Computed values

Crystal; Space group; Case; Functional; Remark; Atomic volume [Å^3/atom]; experimental value
Fe3BiO8; R-3m; -; MACE-MPA-0 (machine-learned potential); doubtful: it relaxed to a cell whose proportions differ from the given one's by over 8%; 14.1; -
orthorhombic tridymite (SiO2); C2221; -; DFT (PBEsol); -; 15.4; volume 15.08 Å³/atom (diffraction)
Sn3SSeTe; P3m1; -; MACE-MPA-0 (machine-learned potential); -; 28.4; -
Heusler AuAgZn2; -; -; vdW-DF-cx; -; 15.3; volume 15.60 Å³/atom (diffraction)
In2GaPAs2; I-4m2; -; DFT (PBE); -; 26.6; -
GePb2; I-4m2; -; r2SCAN+rVV10; -; 34.5; -
enargite-type Cu3PS4; -; -; DFT (PBEsol); -; 16.9; volume 17.52 Å³/atom (diffraction)
Ga4PAs3; I-42m; -1.5% (001) biaxial strain; GFN1-xTB (tight binding); -; 23.2; -
BaSrHfPbO6; F-43m; -; MACE-MPA-0 (machine-learned potential); -; 15.2; -
RbAu; Pm-3m; -; DFT (PBE); -; 36.9; volume 34.41 Å³/atom (293 K, diffraction)
Cd5SeTe4; R3m; -1.2% (0001) biaxial strain; PET-OMat-S (machine-learned potential); -; 34.5; -
W2MoSi6; C222; +3% (001) biaxial strain; PET-OMAD-S (machine-learned potential); -; 13.8; -
alpha-Ti; P63/mmc; -; optB88-vdW; -; 17.0; volume 17.66 Å³/atom (diffraction)
GaAl3N4; C2/m; +2% biaxial strain in the (001) plane; SevenNet-0+D3(BJ) (machine-learned potential); -; 10.3; -
Mo3ReS4Te4; Pm; at 0.5 GPa; rev-vdW-DF2; -; 21.0; -
MgZn7O8; R3m; -; SevenNet-l3i5+D3(BJ) (machine-learned potential); -; 12.1; -